Simulation summary

| formula | symmetry | case | functional | calculated band gap [eV] | observed |
|---|---|---|---|---|---|
| tetragonal Ga2SbS4 (100) surface | I4/m, #87 | film 14.4 angstroms in thickness | rev-vdW-DF2 | 0.00 | - |
| rhombohedral Mg5In | R32, #155 | - | r2SCAN-L | 0.00 | - |
| Ag2Te2Se | C2/m | (100) surface, 13.8 Å film | DFT (PBEsol) | 0.00 | - |
| AgBrCl | Cm | sheet, 1 layer | HSE06+D3(BJ) | 0.00 | - |
| hexagonal La3Pt2NiSn3 (10-10) surface | P-62m, #189 | film 19.7 angstroms in thickness | hybrid DFT (HSE06) | 0.00 | - |
| orthorhombic In3Ag5 | Amm2, #38 | - | r2SCAN+SOC | 0.00 | - |
| hexagonal UPtSn | P-62m, #189 | - | mBEEF | 0.00 | - |
| monoclinic ScO2 (010) surface | C2/m, #12 | film 10.1 angstroms in thickness | hybrid DFT (HSE06) | 4.26 | - |
| monoclinic WMoS2Se2 | P2/m, #10 | nanosheet, 3 ML | HSE06+D3 | 1.54 | WMoS2Se2 (alloy, P63/mmc): optical gap = 1.74 eV (nanostructure, UV-Vis absorbance) |
| trigonal ZrPd2O6 (11-20) surface | P-31m, #162 | film 7.6 angstroms in thickness | HISS | 2.29 | - |
| orthorhombic ZnSiAsP | I212121, #24 | - | evGW@r2SCAN | 1.90 | - |
| B19′ TiPd (010) surface | - | film 13.6 angstroms in thickness | MS-PBEl | 0.00 | - |
| orthorhombic Y2Ni2Ga (010) surface | Immm, #71 | film 7.9 angstroms in thickness | hybrid DFT (HSE06) | 0.00 | - |
| Ba2Se3 | P-1 | (010) surface, 19.6 Å film | DFT (PBEsol) | 1.43 | - |
| monoclinic Mo2AsS2 | P21/m, #11 | - | hybrid DFT (HSE06) | 0.00 | - |
| tetragonal Ti2Ru3Ni2Al3 (110) surface | P4mm, #99 | film 8.5 angstroms in thickness | HISS | 0.00 | - |
| tetragonal Rb2HgGeSe4 (100) surface | I-4, #82 | film 3.9 angstroms in thickness | mBEEF | 1.75 | - |
| trigonal HgZn2S2Se (11-20) surface | P3m1, #156 | film 4.0 angstroms in thickness | HISS+SOC | 3.37 | - |
| tetragonal Nb4NiAs (101) surface | P4/mcc, #124 | film 7.8 angstroms in thickness | hybrid DFT (HSE06) | 0.00 | - |
| AlBN2 | P3m1 | - | QSGW | 6.40 | - |
| monoclinic Ca2Pd2Ga | C2/c, #15 | - | hybrid DFT (HSE06) | 0.00 | - |
| rhombohedral TaTe2 | R3m, #160 | nanosheet, 2 ML | HSE06+D3(BJ) | 0.00 | bulk TaTe2 (C2/m): band gap = 0 eV (metallic, no gap) |
| FeB-type TiB (110) surface | - | film 6.8 angstroms in thickness | DFT (PBEsol) | 0.00 | bulk TiB (Pnma): band gap = 0 eV (a metal, no gap) |
| monoclinic Sc2Ge2Se5 (010) surface | Cm, #8 | film 10.9 angstroms in thickness | DFT (r2SCAN) | 1.69 | - |
| monoclinic Nb2Mo2CN3 (110) surface | P2/m, #10 | film 7.6 angstroms in thickness | hybrid DFT (HSE06) | 0.00 | - |
| hexagonal Sc2GeN (11-20) surface | P63/mmc, #194 | film 8.0 angstroms in thickness | hybrid DFT (HSE06) | 0.00 | - |
| Cr3CN | Cmcm | (110) surface, 5.3 Å film | HISS | 0.00 | - |
| rhombohedral CdBr2 | R-3m, #166 | nanosheet, 1 ML | HSE12s | 4.67 | - |
| tetragonal ordered Hf2Ge0.5Si0.5 (101) surface | P4/mcc, #124 | film 4.1 angstroms in thickness | hybrid DFT (HSE06) | 0.00 | - |
| rhombohedral Zr2GaN (11-20) surface | R3m, #160 | film 6.4 angstroms in thickness | HISS | 0.00 | - |
| SrRhSn | P4/nmm | (100) surface, 6.7 Å film | hybrid DFT (HSE06) | 0.00 | - |
| tetragonal Ti2Pd2GaSb (110) surface | I-42d, #122 | film 6.4 angstroms in thickness | DFT-LDA | 0.00 | - |